Simulation summary

Within HSE06 hybrid DFT, Be3ZnSe4 (P-43m) is found to have a computed max. energy gap near E_F of 3.556 eV and a computed energy gap between occupied and unoccupied states of 3.556 eV.
The point defect Mg_{Zn} in RbLiZnO2 (C2/m) (substituted fraction x = 1/6) was studied in HSE06 hybrid DFT, where its computed max. energy gap near E_F equals 3.987 eV and its computed energy gap between occupied and unoccupied states equals 3.987 eV.
Within DSH, K substituting for Cs in CsF2 (I4/mmm) (1 in 18) is found to have a computed max. energy gap near E_F of 7.553 eV and a computed energy gap between occupied and unoccupied states of 7.553 eV.
The point defect Mn_{Sc} in wolframite-type scandium niobate (P2/c) (substituted fraction x = 1/4) was studied in HSE06 hybrid DFT, where its computed max. energy gap near E_F equals 2.403 eV, its computed energy gap between occupied and unoccupied states equals 2.403 eV, its net spin magnetic moment per cell equals 4 μ_B and its maximum local spin moment equals 3.523 μ_B. When undoped ScNbO4 (monoclinic wolframite-type, P2/c) is measured, the band gap is 4.8 eV (powder, UV-vis diffuse reflectance).
Within HISS+SOC, the point defect Se_{S} in CaCu2S2 (P-3m1) (substituted fraction x = 1/18) is found to have a computed max. energy gap near E_F of 2.945 eV and a computed energy gap between occupied and unoccupied states of 2.945 eV.
Cu2PtC6N8H6 (P-3m1) was studied in r2SCAN+D3(BJ), where its computed max. energy gap near E_F equals 2.447 eV and its computed energy gap between occupied and unoccupied states equals 2.447 eV.
Within HSEsol, the neutral point defect V_{Se} (site 6 of 6) in KP2BiSe6 (P21) (40-atom simulation cell) is found to have a computed max. energy gap near E_F of 1.926 eV and a computed energy gap between occupied and unoccupied states of 1.926 eV.
The neutral point defect V_{O} in MnPd2O6 (P-31m) (27-atom simulation cell) was studied in TASK, where its computed max. energy gap near E_F equals 0.577 eV and its computed energy gap between occupied and unoccupied states equals 0.577 eV.
Tl substituting for In (next to 4 P) in AgIn3P2Se2 (P-4m2) (1 in 12) was studied in r2SCANh, where its computed max. energy gap near E_F equals 0.894 eV and its computed energy gap between occupied and unoccupied states equals 0.894 eV.
HfFeIrGa (F-43m) was studied in HSE06 hybrid DFT, where its computed max. energy gap near E_F equals 1.111 eV and its computed energy gap between occupied and unoccupied states equals 1.111 eV.
The point defect Se_{Te} in CdAlBiTe (R3m) (substituted fraction x = 1/7) was studied in r2SCAN+D3(BJ)-ATM, where its computed max. energy gap near E_F equals 0.461 eV and its computed energy gap between occupied and unoccupied states equals 0.461 eV.
The neutral point defect V_{Cr} in SrAgCrSe3 (P21/m) (24-atom simulation cell) was studied in HSE06 hybrid DFT (remark: doubtful: the moment doesn't fit the electron count, so bands are partly filled on this k-mesh), where its computed max. energy gap near E_F equals 0.855 eV, its computed energy gap between occupied and unoccupied states equals 0.000 eV, its net spin magnetic moment per cell equals 7 μ_B and its maximum local spin moment equals 3.183 μ_B.
M'-type yttrium tantalate was studied in DD-RSH-CAM, where its computed max. energy gap near E_F equals 6.999 eV and its computed energy gap between occupied and unoccupied states equals 6.999 eV. In the lab, it shows an optical gap of 5.1 eV (at an unstated temperature, from absorption and luminescence, on a powder).
Within DD-r2SCANH, PtSi3As2 (P1) is found to have a computed max. energy gap near E_F of 0.711 eV and a computed energy gap between occupied and unoccupied states of 0.711 eV.
The point defect Cd_{Ga} in In3Ga2AlSb6 (P-4m2) (substituted fraction x = 1/4) was studied in r2SCAN meta-GGA, where its computed max. energy gap near E_F equals 0.230 eV and its computed energy gap between occupied and unoccupied states equals 0.000 eV.
The neutral point defect Ga_{B} in In2GaBAs4 (Pmm2) (32-atom simulation cell) was studied in HSE06 hybrid DFT, where its computed max. energy gap near E_F equals 0.724 eV and its computed energy gap between occupied and unoccupied states equals 0.724 eV.